| Compound | Symmetry | System | Theory | Calculated energy band gap [eV] | measured |
|---|---|---|---|---|---|
| TlBiS₂ | R3̄m, rhombohedral | at a pressure of 0.5 GPa | TASK | 1.39 | TlBiS2 (R-3m) at ambient pressure: band gap = 0.4 eV |
| In2GaNSb2 | P3m1 | - | hybrid DFT (HSE06) | 0.00 | - |
| BaZn | R3̄m, rhombohedral | - | hybrid DFT (HSE06) | 0.00 | - |
| Ru4RhPt | P-6m2 | - | hybrid DFT (HSE06) | 0.00 | - |
| In₄N₃P | I4̄2m, tetragonal | - | hybrid DFT (HSE06) | 0.29 | - |
| Pd₂CuIn | P4/mmm, tetragonal | fixed Ag₂CuIn cell | hybrid DFT (HSE06) | 0.00 | - |
| Sc₂GaN₃ | P3̄m1, trigonal | under biaxial strain of +1% in the (0001) plane | PBE0-1/3 | 3.20 | - |
| SnSi3CGe3 | Amm2 | - | hybrid DFT (HSE06) | 0.00 | - |
| CaHfO₃ | R3̄, rhombohedral | - | hybrid DFT (HSE06) | 6.67 | - |
| LuHAt₂ | P6₃/mmc, hexagonal | - | r²SCAN+D3(BJ)-ATM | 2.84 | - |
| Sn4PbSe5 | I4/m | at 8 GPa | DFT (LDA) | 0.00 | - |
| 2H-NbS₂ | - | under biaxial strain of +2.4% in the (0001) plane | GW (G0W0@PBE) | 0.00 | unstrained NbS2 (P63/mmc): band gap = 0 eV (a metal, no gap) |
| CdSn₂O₂Br₂ | C2/m, monoclinic | - | HLE17 | 2.87 | - |
| MgThI₄Br₂ | C2/m, monoclinic | - | DD-r²SCANH | 4.81 | - |
| RbSnAs | R3m, rhombohedral | fixed KSnAs cell | MS2 | 0.86 | - |
| ordered AlP₀.₈Sb₀.₂ | R3m, rhombohedral | - | TASK | 0.66 | - |